Computed values

Task: estimate the GGA-PBEsol result for Cu₃InPbS₄ (Ama2, No. 40).
Answer: calculated smallest direct gap 0.830 eV

Task: estimate the LAK result for GaIn₃P₃Sb (Cm, No. 8) (+3% uniaxial strain along [010]).
Answer: calculated smallest direct gap 0.396 eV

Q: What does evGW0@PBEsol give for LaOSi (R3̄m, No. 166)?
A: The calculated smallest direct gap is 1.370 eV and the median energy of the optical transitions is 4.144 eV.

Q: What does GW (G0W0@PBE) give for C₁₆H₈F₆O₆S₂ (P1̄, No. 2)?
A: The calculated smallest direct gap is 3.913 eV.

Task: estimate the GGA-PBEsol result for aluminium telluride (Al₂Te₃) (I4₁md, No. 109) (+3.6% uniaxial strain along [110]).
Answer: calculated smallest direct gap 1.607 eV
As measured, unstrained Al2Te3 (hexagonal, P63mc) has a band gap of 2.2 eV.

Q: What does HSE give for Ag₂BiS₄Sc (P2/m, No. 10)?
A: The calculated smallest direct gap is 2.225 eV and the median energy of the optical transitions is 4.610 eV.

Task: estimate the GW (G0W0@r2SCAN) result for Ba₂HfOS₃ (Immm, No. 71) (+0.5% biaxial strain in the (001) plane).
Answer: calculated smallest direct gap 3.110 eV

Task: estimate the SG4 result for Ba₂GaIn₃O₈ (P3, No. 143).
Answer: calculated smallest direct gap 1.648 eV

Task: estimate the HSE result for FeGa3 (P42/mnm).
Answer: calculated smallest direct gap 1.544 eV

Task: estimate the GW (G0W0@r2SCAN) result for bismuth disulfide (BiS₂) (C2/m, No. 12) (+0.8% uniaxial strain along [001]).
Answer: calculated smallest direct gap 1.822 eV

Task: estimate the M08-HX result for InScTe₃ (Cmc2₁, No. 36) (-4.5% uniaxial strain along [100], other dimensions held).
Answer: calculated smallest direct gap 3.587 eV

Q: What does B3PW91 give for Cd₂Pb₂SSe₃ (Cm, No. 8)?
A: The calculated smallest direct gap is 1.664 eV.

Task: estimate the evGW@r2SCAN result for CuNCO (P21/m) (-1.5% biaxial strain in the (001) plane).
Answer: calculated smallest direct gap 5.318 eV

Task: estimate the HSE06@PBE result for Ca2BiSbO6 (C2/m) (on the lattice of Ba2BiSbO6).
Answer: calculated smallest direct gap 3.548 eV

Q: What does PBEsol+D3(BJ) give for InAlPAs (P3m1) (on the lattice of InAlPSb)?
A: The calculated smallest direct gap is 0.316 eV.

Task: estimate the r2SCANh result for Zr2SnSSe5 (Cm) (+1.6% biaxial strain in the (001) plane, other dimensions held).
Answer: calculated smallest direct gap 1.059 eV

Task: estimate the LDA result for C₅H₉NO₆S (P1̄, No. 2) (-1.5% uniaxial strain along [001]).
Answer: calculated smallest direct gap 2.974 eV

Task: estimate the r²SCAN result for C₄N₄NiZn (P4₂/mcm, No. 132) (at 3 GPa).
Answer: calculated smallest direct gap 3.312 eV

Task: estimate the r²SCAN result for Ag₂BaGeSSe₃ (Cm, No. 8) (-2.25% uniaxial strain along [100], other dimensions held).
Answer: calculated smallest direct gap 0.916 eV

Q: What does HSE give for MgSe₅Te₂Zn₆ (R3m, No. 160)?
A: The calculated smallest direct gap is 1.247 eV.

Q: What does N12-SX give for Ag₂Cs₃I (P4/mmm, No. 123) (+1.5% uniaxial strain along [100])?
A: The calculated smallest direct gap is 1.337 eV.

Q: What does HSE give for C4H7I2NS2 (Cc)?
A: The calculated smallest direct gap is 3.252 eV.

Q: What does HSE06+D3 give for Ga₂In₄Se₃Te₃ (P3m1, No. 156)?
A: The calculated smallest direct gap is 1.014 eV.

Q: What does r2SCAN+D3(BJ) give for nitrogen (N) (C2/m, No. 12) (at 2 GPa)?
A: The calculated smallest direct gap is 7.490 eV.
When N2 (Pa-3) is measured, the optical gap is 8.5 eV (film, 6 K, VUV absorption).

Q: What does HSE give for Ga₆InP₆Sb (R3m, No. 160)?
A: The calculated smallest direct gap is 0.568 eV.

Q: What does GGA-PBEsol give for magnesium sulphide (MgS) (P6₃mc, No. 186)?
A: The calculated smallest direct gap is 3.326 eV.

Q: What does HSE give for ordered Sn₁.₅Ge₁.₅Cl₈ (P1, No. 1) (+4.5% uniaxial strain along [100])?
A: The calculated smallest direct gap is 2.382 eV and the hole mass (harmonic mean over directions) is 1.052 m_e.

Task: estimate the HSE result for BrClO₂Rb₆ (Cmmm, No. 65).
Answer: calculated smallest direct gap 1.736 eV

Task: estimate the B3LYP result for As2Se3 (C2/m) (at 1.5 GPa).
Answer: calculated smallest direct gap 1.462 eV
As measured, As2Se3 (phase not stated) at ambient pressure has a smallest direct gap of 2.0 eV (single crystal, 300 K, optical absorption).

Task: estimate the HSE result for AlSe₄SrTl (P4/nbm, No. 125).
Answer: calculated smallest direct gap 1.559 eV

Q: What does rVV10 give for C₂I₄O₂Pt₂ (C2/c, No. 15)?
A: The calculated smallest direct gap is 1.466 eV.

Task: estimate the BEEF-vdW result for GeO₄Ti (I4̄, No. 82) (+1.5% biaxial strain in the (001) plane, other dimensions held).
Answer: calculated smallest direct gap 4.492 eV